First-principles data

Crystal	Space group	System	measured	Method	Remark	Volume [Å³/atom]
SrO2	C2/c	-	SrO2 (I4/mmm): volume = 13.76 Å³/atom (diffraction)	MACE-MPA-0 (machine-learned potential)	-	15.6
Pd6NbTa	Pmm2	(1+1) SL	-	DFT (PBEsol)	-	15.0
MgTe	Fm-3m	-	MgTe (P63mc): volume = 32.42 Å³/atom (diffraction)	r2SCAN meta-GGA	doubtful: two programs disagree under PBEsol	26.3
BSiGeAs	I212121	(1+1) SL	-	DFT (PBEsol)	-	17.0
rhombohedral BiAlO3	R3c	-	-	MACE-MPA-0 (machine-learned potential)	-	11.6
GaCo2Ge	Fm-3m	-	-	DFT (PBEsol)	-	11.8
RhNiCs2S4	P2/m	(1+1) SL	-	HSE06 hybrid DFT	-	22.3
PtIrNb2Si2	Pmc21	(1+1) SL	-	HSE12	-	14.7
Cu2AgI2Br2	Cmm2	(1+1) SL	-	r2SCAN meta-GGA	-	29.7
ScYN2	P4/mmm	(1+1) SL	-	WC	-	12.9
Ir3Co3Sc2B4	P6/mmm	(2+2) SL	-	r2SCAN meta-GGA	-	11.7
FePt4Pd3	I4/mmm	-	-	MACE-MPA-0 (machine-learned potential)	-	15.1
ZrTiGe2O8	I-4m2	1 + 1 superlattice	-	DFT (PBEsol)	-	11.1
Fe4Co2MnNi	Pmmm	1 + 1 superlattice	-	MEAM (force field)	-	11.6
In4NiCuAg2	P-6m2	(2+2) SL	-	HSE12	-	18.9
Sb	I41/amd	-	Sb (R-3m): volume = 29.99 Å³/atom (78 K, diffraction)	PET-OMAD-S (machine-learned potential)	-	28.2
HfTiTe4	P2/m	-	-	r²SCAN+D3(BJ)	-	28.8
MoTiS2Te2	P3m1	-	-	r²SCAN+rVV10	-	22.4
Sr2CdNBi	P4/mmm	-	-	PET-MAD-S 1.6 (machine-learned potential)	-	25.4
Hg2Zn3MgTeSSe4	Cm	(2+2) SL	-	DFT (PBEsol)	-	25.4
NiAs-type ScTe	P63/mmc	-	-	SCAN	-	25.7
ZnMg3SeSTe2	Pmm2	(1+1) SL	-	r2SCAN meta-GGA	-	27.8
Heusler TiFe2Si	-	-	-	PET-OMat-S+D3(BJ) (machine-learned potential)	-	11.1
CsCl-type AlRu	-	-	volume = 13.39 Å³/atom (diffraction)	r2SCAN meta-GGA	-	13.3